| Formula | Space group | System | Theory | Remark | Result | expt. |
|---|---|---|---|---|---|---|
| ordered Hf0.5Zr0.5Si | - | film, in (100) orientation,, about 11 Å thick, orientation given in the ordered crystal's axes, with titanium in place of the outermost zirconium | DFT-PBEsol | - | work function 4.04 eV | - |
| bcc gold | - | - | SCAN | - | volume 17.1 Å³ per atom | Au (Fm-3m): volume = 16.88 Å³/atom (293 K, diffraction) |
| ordered Si0.5Ge0.5O2 | P6_3mc | - | HSE06@PBE | - | theoretical band gap 5.76 eV | - |
| K2AlInTe4 | I-42m | - | DFT (r2SCAN) | - | mean electron effective mass 0.32 electron masses | - |
| SnCuO2 | P4mm | nanosheet, layer number N = 1 | PBE+D3(BJ) | - | cleavage energy 0.38 J/m² | - |
| ilmenite CdSnO3 | R-3 | (0001) surface, 5.0 Å film | vdW-DF2 | doubtful: it includes the strain energy of another functional's geometry | surface energy 0.83 J/m² | - |
| Al | Fm-3m | - | DFT-PBE | - | bulk modulus 77 GPa | bulk modulus = 76 GPa (fcc, 298 K, from elastic constants) |
| ordered CaSe0.5Te0.5 | R3m | (11-20) surface plane, 7.1 Å thick film | DFT-PBEsol | - | surface energy 0.41 J/m² | - |
| ordered Li9Si1.5Ge2.5 | P3m1 | - | PW91 | - | volume 15.6 Å³ per atom | - |
| Pt2NiCd | C2/m | (010) surface plane, 6.9 Å thick film | DFT (r2SCAN) | - | theoretical band gap 0.00 eV | - |
| α-GeSe | Pnma | sheet, 1 layer | r²SCAN+rVV10 | - | theoretical band gap 1.26 eV | GeSe (Pnma): band gap = 1.26 eV (nanostructure, 4 layers, diffuse reflectance) |
| InGaS3 | R32 | - | DFT-PBEsol | - | bulk modulus 89 GPa | - |